{"formula": "trigonal AlAsSnSe", "sg": "P3m1, trigonal", "xc": "optB88-vdW", "hole effective mass (harmonic mean over directions) [m_e]": 0.218, "Voigt–Reuss–Hill shear modulus [GPa]": 18.17, "E_Hill [GPa]": 45.26, "second-order elastic constant C11 [GPa]": 86.79, "second-order elastic constant C12 [GPa]": 21.11}
{"formula": "Ni2CuAl3", "sg": "Cmmm", "xc": "optB86b-vdW", "volume [Å³/atom]": 12.3}
{"formula": "orthorhombic WMoIrCo", "sg": "Pmmm, orthorhombic", "case": "-1.2% biaxial strain in the (001) plane", "xc": "PET-OMat-S (machine-learned potential)", "volume [Å³/atom]": 13.9}
{"formula": "orthorhombic In4GaP4Sb", "sg": "Imm2, orthorhombic", "xc": "r2SCAN", "a-axis length [Å]": 4.196, "lattice parameter b [Å]": 4.198, "unit cell dimension c [Å]": 29.82, "mass density [g/cc]": 4.897, "mean NN distance [Å]": 2.546}
{"formula": "wurtzite CdTe", "xc": "r2SCAN", "remark": "without LO-TO splitting", "ω_max(Γ) [cm^-1]": 142, "experiment": "CdTe (F-43m): highest zone-centre phonon = 141 cm⁻¹ (Raman scattering)"}
{"formula": "tetragonal PdCd2", "sg": "I4/mcm, tetragonal", "xc": "PBEsol", "DOS near EF (about ±0.4 eV) [states/eV per atom]": 0.301, "Voigt–Reuss–Hill shear modulus [GPa]": 18.77, "E_Hill [GPa]": 51.57, "second-order elastic constant C11 [GPa]": 84.48, "second-order elastic constant C12 [GPa]": 79.63, "second-order elastic constant C13 [GPa]": 43.40}
{"formula": "tetragonal Ta5Rh", "sg": "P4/mmm, tetragonal", "case": "+2% biaxial strain in the (001) plane, other dimensions held", "xc": "HSE12", "DOS near EF (about ±0.2 eV) [states/eV per atom]": 0.628, "total energy per atom referenced to zero strain [meV/atom]": 21.47, "mean in-plane normal stress in the tension-positive convention [GPa]": 9.509}
{"formula": "orthorhombic InAl2P3", "sg": "Immm, orthorhombic", "xc": "r²SCAN+rVV10", "calculated bandgap [eV]": 0.00}